Computed values

When ScSb in P63/mmc, #194 is calculated with r2SCAN+rVV10, the E_form is -1.12 eV per atom. As measured, ScSb (Fm-3m) has a formation enthalpy of -224 kJ/mol (298 K, direct synthesis calorimetry).
When Cr2O2(TeO3) in P-1 is calculated with DFT (r2SCAN), the bulk modulus B0 is 71 GPa.
We ran r2SCAN+rVV10 on ZnInAsTe in Cc, #9 and found that its E_form is -0.42 eV per atom.
When Cu3O4 in P4/mnc, #128 is calculated with r2SCAN+U, the largest atomic magnetic moment is 0.58 μB, the saturation magnetization is 0.00 T and the FM stabilisation energy against the most favourable competing order is -30 meV per magnetic atom.
We ran DFT (r2SCAN) on NaW3C2N2 in P-3m1, #164 and found that its bulk modulus B0 is 226 GPa.
When Ni2Rh3Pt10Ag3 in P-3m1, #164 is calculated with DFT (r2SCAN), the bulk modulus B0 is 218 GPa.
When ErCl2 in P63/mmc, #194 is calculated with vdW-DF-cx, the D_calc is 5.34 g/cm³ and the energy above the lowest-energy combination of other phases is 50 meV atom⁻¹.
We ran DFT (r2SCAN) on orthorhombic Y3Ge5 and found that its mean E_vac for a set of vacancies is 0.89 eV.